* Sb2O5 (C2/c): optB86b-vdW computed smallest direct gap 0.835 eV
* TaNbSb2O10 (Amm2): HSE06 computed smallest direct gap 4.996 eV, shear modulus (Hill average) 32.57 GPa, Young's modulus (Hill average) 86.88 GPa, Poisson's ratio (Hill average) 0.334, longitudinal speed of sound in a polycrystal 5.227 km/s, transverse speed of sound in a polycrystal 2.611 km/s
* InBiO4 (Cmmm), +1.5% biaxial strain in the (001) plane: HISS computed smallest direct gap 2.068 eV, energy relative to the unstrained cell 4.867 meV/atom, mean in-plane stress, positive in tension 3.960 GPa
* Tl3NbO4 (Imm2), P = 6 GPa: GAM computed smallest direct gap 2.499 eV
* TiZr2S3Se3 (P3m1): HSE06+D3(BJ) computed smallest direct gap 0.885 eV, hole mass (harmonic mean over directions) 0.451 m_e, shear modulus (Hill average) 34.09 GPa, Young's modulus (Hill average) 82.01 GPa, elastic constant C11 143.1 GPa, elastic constant C12 28.59 GPa
* CsPbBr3 (I4/mcm), -0.8% equibiaxial strain in (110): HSE06 computed smallest direct gap 2.474 eV
* C2CdN2S2 (P21/c): HSE06+D3(BJ) computed smallest direct gap 4.211 eV
* Mg5ZnO6 (P-6m2), P = 4 GPa: HSE06 computed smallest direct gap 4.773 eV
* InAl3P3Sb (P3m1): HSE06 computed smallest direct gap 1.060 eV, hole mass (harmonic mean over directions) 0.282 m_e
* Ga3TeSe2 (Cm): HSE06+D3(BJ) computed smallest direct gap 1.456 eV, hole mass (harmonic mean over directions) 0.269 m_e, shear modulus (Hill average) 21.66 GPa, Young's modulus (Hill average) 53.77 GPa, Poisson's ratio (Hill average) 0.241
* wurtz-stannite Ag2CdSiS4: LDA computed smallest direct gap 0.876 eV; vs experimental value: band gap = 2.56 eV (powder, diffuse reflectance)
* ordered Mg0.5Cd0.5Se (P21/m): GW (G₀W₀@r2SCAN) computed smallest direct gap 2.107 eV
* RbNaPtC2 (P3m1): rSCAN computed smallest direct gap 0.792 eV
* CuPN2 (I-42d): HSE06 computed smallest direct gap 3.793 eV
* hexagonal InGaO3 (P63/mmc), +1.6% biaxial strain in the (11-20) plane, other dimensions held: CAM-B3LYP computed smallest direct gap 6.308 eV; vs experimental value: unstrained InGaO3 (β-Ga2O3 type, C2/m): band gap = 3.3 eV (approximate)
* Zn2TiSnO6 (R3), cell parameters taken from Zn2HfSnO6: evGW0@r2SCAN computed smallest direct gap 4.637 eV
* BiSc3S2Te4 (R3m): HSE06+D3(BJ) computed smallest direct gap 1.709 eV
* cassiterite (SnO2), +3.6% equibiaxial strain in (110): r2SCAN computed smallest direct gap 1.039 eV; vs experimental value: unstrained SnO2 (rutile, P42/mnm): band gap = 3.8 eV (powder, UV-vis-NIR diffuse reflectance)
* 2H-SnS2 (P-3m1), +2.25% shear strain between [1-100] and [0001]: HSE06+D3(BJ) computed smallest direct gap 2.845 eV, energy relative to the unstrained cell 0.444 meV/atom, shear stress 0.293 GPa; vs experimental value: unstrained SnS2 (CdI2 type, P-3m1): smallest direct gap = 2.88 eV (single crystal, forbidden direct transitions, optical absorption)
* Ca4ZnSe5 (R-3m): OFR2 computed smallest direct gap 2.214 eV
* SnSi5 (Imm2), [001] axis strained uniaxially by -1.5%: B3PW91 computed smallest direct gap 1.587 eV
* Cd3MgSeTe3 (Pmm2): RS-DDH computed smallest direct gap 1.898 eV
* 3R-WS2 (R3m): mBEEF computed smallest direct gap 1.869 eV; vs experimental value: smallest direct gap = 2.06 eV (3R, 77 K, A exciton transition energy, exciton binding not added)
* Cs2AgAs (Cmcm): HISS+SOC computed smallest direct gap 1.801 eV
* Rb2LiIrBr6 (P-3m1): HSE06 computed smallest direct gap 3.067 eV
* Lu2IClBr4 (P1), cell parameters taken from In2IClBr4: r2SCANh+SOC computed smallest direct gap 4.340 eV
* CaHe2HfF6 (Fm-3m): DD-RSH-CAM computed smallest direct gap 15.43 eV
* RbLi2CuS2 (I4/mmm): HSE06 computed smallest direct gap 4.165 eV
* PtZnF6 (R-3), on the lattice of PtHgF6: r2SCAN computed smallest direct gap 2.322 eV
* ZnAl2O4 spinel, -3% equibiaxial strain in (110): PBEsol computed smallest direct gap 4.012 eV
* In3Ga2Al2As7 (I-4m2): HSE06 computed smallest direct gap 1.096 eV
* Na3LuI6 (R3): MVS computed smallest direct gap 4.608 eV